Task: estimate the r2SCAN result for tetragonal BaMn2P2 (No. 139).
Answer: magnetic moment 0.00 μB per atom

Task: estimate the r²SCAN+rVV10 result for Heusler MgPd2Sb.
Answer: formation energy -0.59 eV per atom

Q: What does r²SCAN, averaged at 300 K, over all directions give for Li2GeO3 (Cmc21)?
A: The mean hole mass is 3.83 mₑ.

Task: estimate the r2SCAN result for Zr6Co23 (Fm-3m).
Answer: mean energy of a set of vacancies 2.01 eV

Q: What does r²SCAN+rVV10 give for the (11-21) surface of ThRu3Si2 (P6/mmm)?
A: The surface energy is 2.16 J/m².

Q: What does r2SCAN give for Ni3InGa2 (P6/mmm)?
A: The density is 8.06 g/cm³, the energy above competing phases is -2 meV/atom, the cohesive energy is 4.00 eV/atom and the states at Fermi level is 0.44 per eV per atom.

Task: estimate the HSE06 result for monoclinic LiVO3 (No. 14).
Answer: computed band gap 4.65 eV
As measured, LiVO3 (C2/c) has a band gap of 3.1 eV (powder, 295 K, diffuse reflectance).

Task: estimate the PBEsol result for hexagonal HoMgNi (No. 189).
Answer: formation energy -0.29 eV per atom

Task: estimate the r2SCAN result for orthorhombic Fe2Ir(001) (No. 63).
Answer: work function 4.97 eV

Task: estimate the r2SCAN result for orthorhombic MgCu3(102) (No. 59).
Answer: work function 4.18 eV

Task: estimate the r2SCAN result for a neutral O vacancy in spinel LiTi2O4 (Fd-3m) (O-rich).
Answer: formation energy 6.32 eV

Task: estimate the r²SCAN+rVV10 result for monoclinic In8Te12S3 (No. 15).
Answer: density 5.69 g/cm³, energy above competing phases -12 meV/atom and cohesive energy 3.09 eV/atom